Mn₅Pt₂Re (P4/mmm, No. 123) (biaxially strained by +3% in the (001) plane) was studied in SevenNet-l3i5 (machine-learned potential) (remark: doubtful: it relaxed to a cell whose proportions differ from the given one's by over 8%), where its volume equals 13.6 Å³ per atom.
Within MACE-MPA-0 (machine-learned potential), CuFeMn₄S₈ (F-43m, No. 216) (remark: without LO-TO splitting) is found to have a top optical phonon of 363 cm⁻¹.
A nanosheet of cadmium chloride (uniaxial ΔL/L_0 = +1% along the in-plane direction orthogonal to a shortest lattice vector) was studied in LDA, where its energy relative to the unstrained cell equals 0.360 meV/atom and its uniaxial stress, positive in tension equals 0.280 N/m.
AlIn₂O₆Sc (R3, No. 146) was studied in MACE-MPA-0 (machine-learned potential) (remark: without LO-TO splitting), where its top optical phonon equals 628 cm⁻¹.
Within LDA, ordered Ga₀.₆₂₅Al₀.₃₇₅As (P3m1, No. 156) (P3m1 site ordering, fraction of unlike pairs = 38%) (remark: doubtful: it includes the strain energy of another functional's geometry) is found to have an energy relative to the P3m1 order with 25% unlike pairs of 0.588 meV/atom.
Within MACE-MPA-0 (machine-learned potential), ordered PbZr₀.₅Ti₀.₅O₃ (P4mm, No. 99) (ε_[100] = +1%, uniaxial) is found to have an energy relative to the unstrained cell of 0.430 meV/atom and a uniaxial stress, positive in tension of 0.994 GPa.
Within MACE-MPA-0 (machine-learned potential), AsKO₃Zn₄ (P-6m2, No. 187) is found to have a bulk modulus of 60 GPa.
Within HSE06@PBE, HfO₈SrTa₂ (Cm, No. 8) is found to have a computed band gap of 5.07 eV.
Within MACE-MPA-0 (machine-learned potential), Al₂LaLuO₆ (P4/mmm, No. 123) is found to have a lowest optical phonon at the zone centre (negative if imaginary) of -107.7 cm⁻¹.
Within MACE-MPA-0 (machine-learned potential), As₃Bi₃Se₂Te₄ (P3m1, No. 156) (remark: doubtful: it includes the strain energy of another functional's geometry) is found to have an energy of formation of -0.07 eV per atom.
C₂NTa₃W₃ (P3, No. 143) was studied in SevenNet-l3i5 (machine-learned potential), where its bulk modulus equals 246 GPa.
In3GaTeSe3 (P3m1) (-2% uniaxial strain along [0001]) was studied in PBE+D3(BJ) (remark: doubtful: the gap is so narrow that the bands may be inverted), where its mean electron mass equals 0.05 electron masses.
Within MACE-MPA-0+D3(BJ) (machine-learned potential), tantalum pentoxide (Cm, No. 8) (ε_[001] = +3%, uniaxial) is found to have a volume of 13.2 Å³ per atom. As measured, unstrained Ta2O5 (Pmmm) has a volume of 12.73 Å³/atom (diffraction).
Within GGA-PBEsol, ordered Sn₀.₅Si₀.₅O₂ (P2, No. 3) (biaxially strained by +1.2% in the (100) plane) is found to have a computed band gap of 2.15 eV.
Within MACE-MPA-0+D3(BJ) (machine-learned potential), rutile zinc fluoride (ε_[100] = +1.6%, uniaxial) is found to have a volume of 12.1 Å³ per atom. Experimentally, unstrained ZnF2 (P42/mnm) has a volume of 11.56 Å³/atom (diffraction).
Within GW (G0W0 from PBE), wurtzite AlN (P63mc) (-0.75% uniaxial strain along [11-20]) is found to have a computed band gap of 5.84 eV. Measurements on unstrained AlN (P63mc) find a band gap of 6.0 eV (direct).
AlN₄Y₃ (P3m1, No. 156) was studied in HSEsol, where its computed band gap equals 2.61 eV.
ordered In₀.₁₂₅Al₀.₈₇₅N (P3m1, No. 156) (biaxially strained by -2% in the (10-10) plane) was studied in MACE-MPA-0+D3(BJ) (machine-learned potential), where its volume equals 10.7 Å³ per atom.
Within rev-vdW-DF2, CdSeSnTe (R3m, No. 160) (lattice fixed to that of SnGeSeTe) is found to have a density of states within about 0.2 eV of the Fermi level of 0.178 states/eV per atom and a mean Fermi velocity of 5.278 10⁵ m/s.
Within GGA-PBE, CdTe₃Zn₂ (P3m1, No. 156) (ε_[1-100] = -1%, uniaxial) is found to have a lattice constant a of 4.437 Å, a lattice constant c of 11.02 Å, a density of 5.493 g/cm³, a mean distance to the nearest neighbour of 2.700 Å, a shortest distance from Cd to its first shell of neighbours of 2.806 Å and a longest distance from Cd to its first shell of neighbours of 2.846 Å.
yttrium niobate (P2₁, No. 4) (biaxially strained by -2% in the (001) plane) was studied in PET-OMat-S (machine-learned potential), where its energy relative to the unstrained cell equals 9.544 meV/atom and its mean in-plane stress, positive in tension equals -6.229 GPa.
InSi (P6₃mc, No. 186) was studied in GGA-PBE, where its density equals 4.309 g/cm³, its mean distance to the nearest neighbour equals 2.594 Å, its lattice constant a equals 4.058 Å, its lattice constant c equals 7.722 Å and its shortest distance from In to another atom equals 2.594 Å.
Within MACE-MPA-0 (machine-learned potential), N₅Sc₃Y₂ (C2/m, No. 12) is found to have a shear modulus (Hill average) of 144.7 GPa and a Young's modulus (Hill average) of 346.1 GPa.
Within r2SCAN+rVV10, H2NiO2 (P-3m1) (+1.5% biaxial strain in the (0001) plane) is found to have a net moment of 0.40 μB per atom.
CGe₆Si₅ (P3m1, No. 156) was studied in SevenNet-0 (machine-learned potential), where its volume equals 20.3 Å³ per atom.
Within GGA-PBEsol, WMoO6 (Cmmm) (at 10 GPa) is found to have a volume of 14.2 Å³ per atom.
Within GGA-PBE, Ge₃Ta₅ (I4/mcm, No. 140) is found to have a volume of 16.8 Å³ per atom.
ordered Mg₀.₅Zn₀.₅O (Pmmn, No. 59) (biaxially strained by +2% in the (010) plane) was studied in GW (G0W0 from PBEsol), where its computed smallest direct gap equals 4.690 eV. Experiment gives Mg0.5Zn0.5O (alloy, P63mc) a band gap of 4.5 eV (film).
cubic SrSnO3 (Pm-3m) was studied in AM05, where its volume equals 13.5 Å³ per atom. In the lab, SrSnO3 (Pnma) shows a volume of 13.07 Å³/atom (diffraction).
ordered TaAs₀.₅P₀.₅ (Imm2, No. 44) (under +1.5% shear between [010] and [100]) was studied in GGA-PBE, where its mean distance to the nearest neighbour equals 2.551 Å, its shortest distance from P to its first shell of neighbours equals 2.530 Å and its longest distance from P to its first shell of neighbours equals 2.583 Å.
CuSe (F-43m) (on the lattice of CuS) was studied in PET-MAD-S 1.6 (machine-learned potential), where its bulk modulus equals 167 GPa.
gamma-silver iodide (starting from the I-4m2 structure) was studied in r²SCAN (remark: doubtful: it includes the strain energy of another functional's geometry), where its energy relative to the P4/nmm structure equals -14.34 meV/atom.